DFT results

crystal; symmetry; system; method; remark; calculated energy gap [eV]; measured
Cs2Rh2NiS4; Fmmm, #69; -; PBEsol+DMFT; -; 0.0; -
CS2; Pbcn, #60; -; HISS; -; 4.4; -
CeNi; Cmcm; -; HSEsol+SOC; -; 0.0; band gap = 0 eV (a metal, no gap)
P2-NaCoO2; -; strained +1.5% in shear between [1-100] and [0001]; HSE06 hybrid DFT; doubtful: two programs disagree under PBEsol; 4.0; -